KFeO₂ (potassium monoferrite) (Pbca, orthorhombic)
functional: rev-vdW-DF2
lattice parameter a: 5.535 Å
cell parameter along the b axis: 11.127 Å
unit-cell parameter c: 15.896 Å
measured: a = 5.577, b = 11.227, c = 15.89 Å (diffraction, on the paper's own axes)

Ba2GdInSe5 (Cmc21)
functional: r2SCAN+D3
Gd spin moment: 6.98 Bohr magnetons